First-principles data

Compound  Space group  Theory  Phonon-corrected volume V at 300 K from the r2SCAN meta-GGA [Å³/atom]  measured
trigonal La₂YO₃  P3̄m1, No. 164  r2SCAN+rVV10, at 300 K with vibrations  15.97  -
La2W3O12  C2/c  r2SCAN, at 300 K with vibrations  15.35  -
orthorhombic Y₃Ge₅  -  r2SCAN, at 300 K with vibrations  21.81  -
LiZr4N5  I4/m  r2SCAN, at 300 K with vibrations  11.80  -
aragonite-type LaBO₃  -  r2SCAN+rVV10, at 300 K with vibrations  12.41  volume = 12.52 Å³/atom (diffraction)
orthorhombic MgTi₄N₅  Immm, No. 71  r2SCAN+rVV10, at 300 K with vibrations  9.58  -
Ti3InN  Pm-3m  r2SCAN, at 300 K with vibrations  14.87  -
ScAl2Ge  I4/mmm  r2SCAN, at 300 K with vibrations  17.59  -